Simulation summary

Crystal	Space group	System	lab value	Functional	Remark	Result
Ta3Ga	Pm-3n	-	-	mBEEF	-	average volume per atom 16.7 Å^3/atom
LaO<sub>4</sub>W	Cmmm	-	-	DFT (r2SCAN)	without LO-TO splitting	highest Γ-point phonon frequency 802 cm^-1
Bi<sub>2</sub>Se<sub>2</sub>Te	Immm	-	Bi2Se2Te (alloy, R-3m): band gap = 0.25 eV (ARPES at 10-80 K)	hybrid DFT (HSE06)	-	calculated direct band gap 0.888 eV
SrCaOTe	P63mc	-	-	DFT (PBEsol)	-	average volume per atom 27.2 Å^3/atom
Ba<sub>2</sub>Bi<sub>2</sub>O<sub>2</sub>S<sub>3</sub>	C2/m	(100)-plane biaxial strain: -2.25%	-	DFT (r2SCAN)	-	lattice parameter a 13.79 Å; b-axis lattice constant 3.988 Å; lattice parameter c 9.617 Å; density 6.241 g/cm^3; average nearest-neighbor distance ⟨d<sub>NN</sub>⟩ 2.432 Å; shortest bond length from O to its first coordination sphere 2.064 Å
Cu<sub>7</sub>Ge	Fm-3m	under +0.75% shear between [110] and [001]	-	BEEF-vdW	-	D(E) averaged from about 0.2 eV below to about 0.2 eV above E<sub>F</sub> 0.268 states/eV per atom; energy relative to the unstrained structure 0.163 meV/atom; shear stress τ 0.549 GPa
S<sub>6</sub>Se<sub>2</sub>Sn<sub>3</sub>Ti	C2/m	keeping the HfSn<sub>3</sub>S<sub>6</sub>Se<sub>2</sub> lattice	-	evGW0@r²SCAN	-	calculated band gap 1.23 eV
Ge<sub>2</sub>HfO<sub>8</sub>Ti	I-4	-	-	BEEF-vdW	-	formation enthalpy -2.42 eV/atom
Ca<sub>2</sub>O<sub>4</sub>Pd	Cmmm	-	-	WC	-	formation enthalpy -2.13 eV/atom
Cs3H2F	Immm	+1.5% biaxial strain in the (001) plane	-	DFT (r2SCAN)	without LO-TO splitting	highest Γ-point phonon frequency 608 cm^-1
Mg2Nb2S7	C2/m	-	-	r²SCAN+rVV10	-	calculated band gap 0.88 eV
PtRuZnZr	Pmmm	-	-	DFT (PBEsol)	-	formation enthalpy -0.66 eV/atom
BaO<sub>6</sub>SW	P3	-	-	DFT (PBEsol)	-	static k value 14.4
BiNa<sub>3</sub>Se<sub>4</sub>	Cmmm	-	-	HISS	-	calculated band gap 0.00 eV
L12 Ir<sub>3</sub>Ti	Pm-3m	(001)-plane biaxial strain: +2%	unstrained Ir3Ti (Pm-3m): volume = 14.36 Å³/atom (diffraction)	DFT (LDA)	-	average volume per atom 14.1 Å^3/atom
Ag<sub>3</sub>AlGa<sub>2</sub>O<sub>6</sub>	C2/m	uniaxial [001] strain of +1%	-	DFT (PBEsol)	-	lowest zone-center optical phonon frequency (negative if imaginary) 87.22 cm^-1
Al3As2P	Imm2	-	-	MACE-MPA-0+D3(BJ) (machine-learned potential)	-	formation enthalpy -0.48 eV/atom
bronze-phase titanium(IV) oxide	-	uniaxial [010] strain of -0.5%	unstrained TiO2 (P42/mnm): volume = 10.39 Å³/atom (diffraction)	PET-MAD-S 1.6 (machine-learned potential)	-	average volume per atom 11.9 Å^3/atom
chalcopyrite silver selenogallate	I-42d	-	band gap = 1.83 eV (chalcopyrite, 300 K)	vdW-DF3-opt2	-	calculated band gap 0.22 eV
AgAuSe<sub>4</sub>SiZn	I-4	-	-	MS2	doubtful: it includes the strain energy of another functional's geometry	formation enthalpy -0.20 eV/atom
AsAuPt<sub>6</sub>	Fm-3m	-	-	hybrid DFT (HSE06)	-	D(E) averaged from about 0.2 eV below to about 0.2 eV above E<sub>F</sub> 0.684 states/eV per atom
AsCa<sub>2</sub>ClMg<sub>2</sub>Se<sub>2</sub>	Imm2	-	-	WC	-	hole conductivity effective mass (directional harmonic mean) 0.595 m0
CsLaTl2I6	R3	on the lattice of RbLaTl2I6	-	DFT (r2SCAN)	-	lowest zone-center optical phonon frequency (negative if imaginary) 20.98 cm^-1
Bi<sub>2</sub>ClIO<sub>2</sub>	P4mm	-	-	mBEEF	-	electron effective mass m* 0.41 m0
Ba4RhAsBr2	P2/m	-	-	EV93	-	orientationally averaged electronic relative permittivity ε<sub>r</sub>,∞ 6.482; zero-frequency electronic refractive index (directional average) 2.546
BeSe<sub>2</sub>Zn	I-42d	-	-	DFT (r2SCAN)	-	average volume per atom 19.8 Å^3/atom
VZn<sub>3</sub>	P6<sub>3</sub>/mmc	-	-	TPSS	-	calculated band gap 0.00 eV
CaWO4	I41/a	+1.12% shear strain between [110] and [001]	unstrained CaWO4 (tetragonal, I41/a): refractive index = 1.92 (anisotropic)	HSE06+BSE	-	binding energy E<sub>b</sub> of the lowest-energy direct exciton 1.496 eV; lowest bright exciton energy 4.649 eV; n at 589 nm including e–h interaction 2.018
ordered chalcopyrite zinc tin diphosphide	-	uniaxial [001] strain of +1.6%	-	CAM-B3LYP+SOC	-	average volume per atom 23.0 Å^3/atom
Cu<sub>2</sub>GeTi	P4/mmm	-	-	r²SCAN+rVV10	-	D(E) averaged from about 0.2 eV below to about 0.2 eV above E<sub>F</sub> 0.564 states/eV per atom; Fermi velocity averaged over the Fermi surface 3.710 10⁵ m/s
Cs<sub>3</sub>LaS<sub>6</sub>Sc<sub>2</sub>	Cm	-	-	GAM	-	calculated direct band gap 2.423 eV
Nb2WMo3	Cmm2	-	-	revTPSS	-	D(E) averaged from about 0.2 eV below to about 0.2 eV above E<sub>F</sub> 0.575 states/eV per atom